Compound  Space group  Case  Method  Remark  Theoretical minimum direct band gap [eV]  lab value
Mo2SSe2Te  P3m1  -  PBE+D3(BJ)  -  0.824  -
trigonal ordered MoSSe₀.₅Te₀.₅  P3m1, no. 156  -3% biaxial strain in the (0001) plane, other dimensions held  GW (G0W0@PBE)  -  1.478  -
trigonal hafnium tin selenide (HfSn₃Se₈)  P3̄m1, no. 164  -  PBE+D3(BJ)  doubtful: the gap is so narrow that the bands may be crossed or inverted  0.246  -
B1 PbSe  -  -  HSE06 hybrid DFT  -  0.677  smallest direct gap = 0.29 eV (rocksalt, 300 K)
Sn2SSe3  P-3m1  -1% uniaxial strain along [1-100]  DFT (PBE)  -  0.864  -
cubic SrTiO₃  Pm3̄m, no. 221  -  GW (G0W0@LDA)  -  3.831  smallest direct gap = 3.75 eV (perovskite, ellipsometry)
monoclinic tantalum vanadium molybdenum oxide (TaVMoO₈)  Cm, no. 8  -  r2SCAN meta-GGA  -  1.860  -
orthorhombic potassium sodium indium arsenide (K₂NaInAs₂)  Ibam, no. 72  on the lattice of K2NaGaAs2  HSE06@PBE  -  1.435  -
monoclinic gallium aluminum oxide (GaAlO₃)  Cm, no. 8  -  PBE+D3  -  3.334  GaAlO3 (alloy, R-3c): band gap = 6.45 eV (film, XPS energy-loss onset)
Mo4Se5Te3  P3m1  -  HSE06@PBE  -  1.390  -
monoclinic ordered In₀.₂₅Ga₀.₂₅Al₀.₅P  Pm, no. 6  -  HSE06@PBE  -  2.093  -
trigonal ordered MgS₀.₅Se₀.₂₅Te₀.₂₅  P3m1, no. 156  -  HSE06 hybrid DFT  -  2.309  -
tetragonal ordered Ge₀.₅Si₀.₅O₂  I4̄, no. 82  +2.25% biaxial strain in the (001) plane  HSE06@PBE  -  6.491  -
rhombohedral RbGeI₃  -  -  DFT (PBEsol)  -  0.315  -
tetragonal ordered CdS₀.₄Se₀.₄Te₀.₂  I4̄m2, no. 119  -4.5% uniaxial strain along [001], other dimensions held  r²SCANh  -  1.704  -
In5AlP6  P-4m2  at 1.5 GPa  DFT (PBEsol)  -  0.998  -
wurtzite CdTe  P63mc  -  HSE06@PBE  -  1.295  CdTe (P63mc): band gap = 1.47 eV (film, UV-Vis absorption)
monoclinic ordered Mg₀.₂₅Cd₀.₅Zn₀.₂₅Te  Cm, no. 8  -  PBE0@PBE  -  2.420  -
Pb4SeTe3  R-3m  +1.5% uniaxial strain along [11-20]  DFT (PBEsol)  -  0.656  -
trigonal ordered AlTe₀.₅Se₀.₂₅S₀.₂₅  P3m1, no. 156  at 4 GPa  r²SCAN+D4  -  1.742  -
trigonal ordered Mg₀.₂₅Cd₀.₅Zn₀.₂₅Se  P3m1, no. 156  -  HSE06@PBE  -  1.915  -
monoclinic ordered Si₀.₅Ge₂.₅N₄  Pm, no. 6  -  r2SCAN meta-GGA  -  2.936  -
monoclinic tin lead bromide (SnPbBr₄)  P2/m, no. 10  +5.4% shear strain between [010] and [001]  HSE06@PBE  -  2.858  -
CsCaBr3  P63/mmc  -  LAK  -  4.871  -
orthorhombic indium gallium phosphide (In₂GaP₃)  Imm2, no. 44  +1.5% uniaxial strain along [100]  PBE+D3  -  0.716  -
tetragonal strontium yttrium gallium oxide (SrYGaO₄)  I4mm, no. 107  at 8 GPa  DFT-LDA  -  4.161  -
rhombohedral ordered K₀.₅Na₀.₅F  R3̄m, no. 166  +2.25% shear strain between [11-20] and [0001]  HSE06@PBE  -  8.349  -
orthorhombic hafnium tin oxide (HfSn₃O₈)  C222, no. 21  on the lattice of HfTi3O8  HSE06 hybrid DFT  -  5.604  -
CsCdBr3  P63/mmc  -  PBE+D3(BJ)  -  2.871  optical gap = 4.1 eV (experimental value quoted from earlier work)
orthorhombic ordered Mg₀.₂₅Zn₀.₇₅O  Amm2, no. 38  -  DFT (PBE)  -  1.263  Mg0.25Zn0.75O (alloy, wurtzite, P63mc): band gap = 3.8 eV (film, 300 K, optical absorption)
tetragonal barium lead hafnium oxide (BaPbHf₂O₆)  P4/mmm, no. 123  -  HSE06 hybrid DFT  -  4.883  -
tetragonal zirconium oxide (ZrO₂)  I4₁/amd, no. 141  on the lattice of TiO2  PBE0  -  6.584  unstrained ZrO2 (monoclinic, P21/c): smallest direct gap = 5.3 eV (electron energy loss spectroscopy)